First-principles data

1T-chromium ditelluride
functional: revPBE+D3
remark: D3 may have made this false
v_L: 3.55 km/s
transverse sound velocity v_t: 1.97 km/s
Debye temperature T_D: 224 K

trirutile nickel tantalate
functional: LDA
v_L: 6.22 km/s
transverse sound velocity v_t: 3.23 km/s
Debye temperature T_D: 475 K

rock-salt EuTe (space group Fm-3m)
functional: r2SCAN+D4
v_L: 3.26 km/s
transverse sound velocity v_t: 1.98 km/s
Debye temperature T_D: 194 K
measured: Debye temperature = 189 K (NaCl type, from elastic constants)

lithium aluminum oxide (space group P41212, tetragonal)
functional: r2SCAN+rVV10
v_L: 8.10 km/s
transverse sound velocity v_t: 4.49 km/s
Debye temperature T_D: 681 K
measured: LiAlO2 (phase not stated): Debye temperature = 676 K (calorimetric, low-temperature heat capacity)

hawleyite (cadmium sulphide)
functional: r2SCAN+D3
v_L: 4.20 km/s
transverse sound velocity v_t: 1.85 km/s
Debye temperature T_D: 210 K
measured: CdS (P63mc): longitudinal speed of sound = 4.5 km/s (300 K), transverse speed of sound = 1.79 km/s; CdS (wurtzite, P63mc): Debye temperature = 219 K (0 K)

rutile tin dioxide
functional: RPBE
v_L: 6.41 km/s
transverse sound velocity v_t: 3.55 km/s
Debye temperature T_D: 490 K
measured: longitudinal speed of sound = 7.14 km/s (rutile, polycrystal), transverse speed of sound = 3.84 km/s (rutile), Debye temperature = 570 K

CdI2-type hafnium ditelluride
functional: LAK
v_L: 2.45 km/s
transverse sound velocity v_t: 1.45 km/s
Debye temperature T_D: 133 K

fcc silver
functional: LDA
v_L: 4.13 km/s
transverse sound velocity v_t: 1.85 km/s
Debye temperature T_D: 244 K
measured: longitudinal speed of sound = 3.65 km/s (isotropic), transverse speed of sound = 1.59 km/s (polycrystal, 293 K), Debye temperature = 220 K (approximate value)

manganese orthosilicate (space group Pnma, orthorhombic)
functional: LAK
v_L: 7.00 km/s
transverse sound velocity v_t: 3.59 km/s
Debye temperature T_D: 523 K
measured: longitudinal speed of sound = 6.988 km/s (olivine, single crystal, 298 K, Hill average of single-crystal constants, resonance), transverse speed of sound = 3.636 km/s (olivine, single crystal, 298 K, Hill average of single-crystal constants, resonance), Debye temperature = 535 K (300 K, from elastic constants, derived from measured elastic moduli at T)

Ti2GeC MAX phase
functional: optB86b-vdW
v_L: 7.40 km/s
transverse sound velocity v_t: 4.42 km/s
Debye temperature T_D: 615 K
measured: Debye temperature = 625 K (211 MAX phase, calorimetric)

zinc-blende boron phosphide
functional: r2SCAN+D4
v_L: 11.6 km/s
transverse sound velocity v_t: 7.66 km/s
Debye temperature T_D: 1102 K
measured: Debye temperature = 985 K

aluminum (space group Fm-3m, cubic)
functional: BEEF-vdW
v_L: 6.83 km/s
transverse sound velocity v_t: 3.51 km/s
Debye temperature T_D: 461 K
measured: longitudinal speed of sound = 6.42 km/s (polycrystal, 295 K), transverse speed of sound = 3.111 km/s (298 K, quasi-isotropic), Debye temperature = 390 K (fcc, 298 K)

K4Si23 (space group Pm-3n)
functional: LAK
v_L: 8.21 km/s
transverse sound velocity v_t: 5.04 km/s
Debye temperature T_D: 607 K
measured: Debye temperature = 577 K (type-I clathrate)

cubic barium stannate (space group Pm-3m, cubic)
functional: r2SCAN
v_L: 6.42 km/s
transverse sound velocity v_t: 3.79 km/s
Debye temperature T_D: 517 K
measured: longitudinal speed of sound = 6373 m/s (cubic, ceramic, ultrasonic pulse-echo), transverse speed of sound = 3333 m/s (cubic, single crystal, 298 K, flux-grown), Debye temperature = 522 K (ceramic, from elastic constants, 95% dense, ultrasonic pulse-echo)

Laves phase RbBi2
functional: vdW-DF2
v_L: 2.25 km/s
transverse sound velocity v_t: 1.02 km/s
Debye temperature T_D: 98.9 K
measured: Debye temperature = 127 K (single crystal, calorimetric, low-temperature specific heat)

hcp hafnium (space group P63/mmc, hexagonal)
functional: AM05
v_L: 3.73 km/s
transverse sound velocity v_t: 2.05 km/s
Debye temperature T_D: 244 K
measured: longitudinal speed of sound = 3840 m/s (polycrystal), transverse speed of sound = 2000 m/s (hcp), Debye temperature = 252 K (compiled low-temperature limit)